Formula	Symmetry	Case	Method	Volume per atom [Å3/atom]	measured
orthorhombic Ga₃AgSr	Fmm2	-	MACE-MPA-0 (machine-learned potential)	22.1	-
hexagonal AlNbTi	P6₃/mmc	-	r2SCAN	16.7	-
MgZnO2	I41/amd	at 5 GPa	PET-OMAD-S (machine-learned potential)	9.3	-
rhombohedral GaInNSb	R3m	-	PBEsol	19.9	-
tetragonal NiSrSi	P4/nmm	-	BEEF-vdW	23.8	-
cubic AuCs₂Br	Fm3̄m	-	HSEsol	38.4	-
tetragonal GaAu₂BaGe	I4̄m2	(110)-plane biaxial strain: -1.5%	PBEsol	22.3	-
rhombohedral ordered AlP₀.₅As₀.₅	R3m	(0001)-plane biaxial strain: +1.5%	GFN1-xTB (tight binding)	21.9	-
tetragonal In₅ScN₆	P4̄m2	-	PBEsol	15.3	-
tetragonal Li₄OBr₂	I4/mmm	uniaxial strain ε = +0.75% along [110]	PET-MAD-S 1.6 (machine-learned potential)	15.1	-
monoclinic Zn₃Mg₃S₂Te₂Se₂	Cm	-	r2SCAN	25.3	-
monoclinic Al₃Zn₃Sb₂AsSe₃	Cm	-	HSE06	25.2	-
Cu2GaAsSe4	I-42m	-	r2SCAN	23.1	-
cubic CaSiO₃ perovskite	-	(110)-plane biaxial strain: +1.5%	CHGNet 0.3.0+D3(BJ) (machine-learned potential)	9.4	unstrained CaSiO3 (P-1): volume = 13.36 Å³/atom (diffraction)
hexagonal SnHgSr	P6₃mc	uniaxial strain ε = -2% along [0001]	r2SCAN	29.0	-
rhombohedral AlIn₅As₆	R3	-	PBEsol	27.2	-